Calculations on Cu3Rh4Ge2 (P-3m1) with r2SCAN+rVV10 yield a calculated electronic band gap of 0.0 eV.

Calculations on Cd2Sn2As2BiSb (C2) (+2.4% uniaxial strain parallel to [100]) with r2SCAN+SOC yield a strain energy of 2.528 meV per atom and a uniaxial normal stress (compression negative) of 1.057 GPa.

Calculations on Ag3BiSe4 (P-43m) with WC yield a calculated electronic band gap of 0.0 eV.

Calculations on TiRuAl2 (F-43m) with PET-OMat-S (machine-learned potential) yield a frequency of the lowest Γ-point optical mode (negative values denote imaginary frequencies) of 177.7 cm⁻¹, a lattice thermal conductivity (κxx + κyy + κzz)/3 at room temperature of 9.884 W/(m K) and a Tr(κL)/3 at room temperature with zero isotopic mass variance of 10.09 W/(m K).

With r2SCAN, we obtain for MgPtIn (F-43m) a formation energy from the elements of -0.7 eV/atom.

Calculations on FeGa2Te4 (P-42m) with PBEsol (remark: not the ground state) yield a N(E) within ~0.2 eV of EF of 0.456 states/eV per atom, a spin polarization near the Fermi level of -58.00 % and a largest local spin magnetic moment μ_spin of 3.071 Bohr magnetons.

With PBEsol, we obtain for FrRhF6 (R-3) a formation energy from the elements of -1.9 eV/atom.

Calculations on BeAg2GeO4 (I-4) with HISS+SOC yield a calculated electronic band gap of 3.1 eV.

With rev-vdW-DF2, we obtain for Ga3AlNSb3 (Pmm2) a mean atomic volume of 25 Å³/atom.

With LDA, we obtain for In2PbF4 (I4/mmm) a calculated electronic band gap of 0.6 eV.

Calculations on Zn2LaSi2 (P4/mmm) with PBEsol yield a frequency of the lowest Γ-point optical mode (negative values denote imaginary frequencies) of 59.37 cm⁻¹, a ρph(300 K) in the ab plane of 15.04 micro-ohm cm, a c-axis electron-phonon resistivity at room temperature of 14.15 micro-ohm cm, an electron-phonon mass enhancement parameter λ of 0.380 and a 300 K electron mean free path of 11.32 nm.

With PBEsol, we obtain for Pd9Cd2In (P-3m1) a formation energy from the elements of -0.3 eV/atom.

With r2SCAN, we obtain for LuAsO4 (I41/amd) a stiffness matrix element C44 of 75.33 GPa, a frequency of the highest optical mode at Γ in the computed cell of 903.1 cm⁻¹, a Poisson's ratio (Voigt–Reuss–Hill average) of 0.304, a longitudinal acoustic velocity (polycrystalline average) of 6.012 km s⁻¹, a transverse sound velocity vt of the polycrystalline aggregate of 3.192 km s⁻¹ and a θD from elastic constants of 455.4 K.

Calculations on V5Al (Cmmm) (at 15 GPa) with r2SCAN yield a frequency of the lowest Γ-point optical mode (negative values denote imaginary frequencies) of 162.5 cm⁻¹.

With rev-vdW-DF2, we obtain for 1T-hafnium diselenide (-1% uniaxial strain parallel to [0001]) a frequency of the lowest Γ-point optical mode (negative values denote imaginary frequencies) of 95.39 cm⁻¹, a lattice thermal conductivity (κxx + κyy + κzz)/3 at room temperature of 8.085 W/(m K), a phonon thermal conductivity perpendicular to the c-axis at room temperature of 10.75 W/(m K), a κL,c(300 K) of 2.763 W/(m K) and a Tr(κL)/3 at room temperature with zero isotopic mass variance of 8.169 W/(m K).

Calculations on SrN6 (Fddd) with HSE06 yield a calculated electronic band gap of 5.0 eV.

With SevenNet-l3i5 (machine-learned potential), we obtain for RbO2Cl (Cmcm) (remark: doubtful: it relaxed to a cell whose proportions differ from the given one's by over 8%) a mean atomic volume of 22 Å³/atom.

With LDA, we obtain for NbVN2 (P-6) (remark: doubtful: it includes the strain energy of another functional's geometry) a formation energy from the elements of -1.8 eV/atom.

Calculations on ZrTe2 (zirconium ditelluride) (R-3m) (at 1.5 GPa) with rVV10 yield a mean atomic volume of 31 Å³/atom.

Calculations on MgTiTa (P4/nmm) with PBEsol yield a frequency of the lowest Γ-point optical mode (negative values denote imaginary frequencies) of 103.5 cm⁻¹, a ρph(300 K) in the ab plane of 48.79 micro-ohm cm, a c-axis electron-phonon resistivity at room temperature of 72.14 micro-ohm cm, an electron-phonon mass enhancement parameter λ of 0.683 and a 300 K electron mean free path of 2.625 nm.

Calculations on HfSn2 (Cmcm) with r2SCAN yield a calculated density of 10.14 g/cm³, an average nearest-neighbor distance of 2.969 angstrom, a lattice constant a of 4.133 angstrom, a lattice parameter b of 15.71 angstrom, a c lattice constant of 4.197 angstrom and a d_avg (Sn site to first-shell neighbours) of 3.009 angstrom.

With PBEsol, we obtain for La2Au4Zn2GaSn (C222) a mean atomic volume of 21 Å³/atom.

Calculations on InB4N2As3 (R3m) with SevenNet-0 (machine-learned potential) (remark: without LO-TO splitting) yield a highest-frequency Γ mode without LO–TO splitting of 977 cm⁻¹.

With PBEsol+DMFT, we obtain for Hf2TiC3 (I4/mmm) a maximum dynamically screened moment of a d shell in the paramagnetic state of 0.042 Bohr magnetons, a largest instantaneous d-shell magnetic moment of 1.474 Bohr magnetons and a quasiparticle mass renormalisation of 1.017.

Calculations on Pd5InSe (P4/mmm) with PBEsol yield a ρph(300 K) in the ab plane of 25.00 micro-ohm cm, a c-axis electron-phonon resistivity at room temperature of 18.54 micro-ohm cm, an electron-phonon mass enhancement parameter λ of 0.230 and a 300 K electron mean free path of 9.560 nm.

Calculations on Y2PdAg (P4/mmm) with rev-vdW-DF2 (remark: without LO-TO splitting) yield a highest-frequency Γ mode without LO–TO splitting of 173 cm⁻¹.

With TASK, we obtain for CdAl2Se4 (cadmium aluminum selenide) (Cccm) a calculated minimum direct energy gap of 1.663 eV. As measured, CdAl2Se4 (I-4) has a band gap of 3.08 eV (13 K, optical energy gap).

With rVV10, we obtain for HfTeSe (C2/m) (+0.75% (100) biaxial strain) a frequency of the lowest Γ-point optical mode (negative values denote imaginary frequencies) of 51.08 cm⁻¹.

With HSE06, we obtain for RbMgBiBr6 (P312) (in the CsMgBiBr6 lattice) an average nearest-neighbor distance of 2.831 angstrom and a mean Rb-site bond distance (CN = 6) of 3.651 angstrom.

With r2SCAN, we obtain for Cr3Si (trichromium silicide) (Pm-3n) a calculated density of 6.800 g/cm³, an average nearest-neighbor distance of 2.306 angstrom, a lattice constant a of 4.480 angstrom and a mean Cr-site bond distance (CN = 14) of 2.603 angstrom. When it is measured, the density is 6.45 g/cm³ (cubic, theoretical density) and a = 4.55 Å (Cr3Si type (A15)).

Calculations on PtAl4 (I4/mmm) with PBEsol yield a stiffness matrix element C33 of 230.0 GPa, a stiffness matrix element C44 of 46.02 GPa, a Poisson's ratio (Voigt–Reuss–Hill average) of 0.275, a longitudinal acoustic velocity (polycrystalline average) of 5.404 km s⁻¹, a transverse sound velocity vt of the polycrystalline aggregate of 3.009 km s⁻¹ and a θD from elastic constants of 400.1 K.

Calculations on Ag2SnCl6 (R-3) with PBEsol (remark: doubtful: two programs disagree under PBEsol) yield a mean atomic volume of 26 Å³/atom.